First-principles data

Crystal & Symmetry & experimental value & Functional & Volume [Å³ per atom] \\
\hline
MgZnO2 & P-4m2 & - & GGA-PBE & 12.3 \\
Li8SnO6 (octalithium stannate) & R-3 & volume 8.77 Å³/atom (diffraction) & PBE+U & 9.3 \\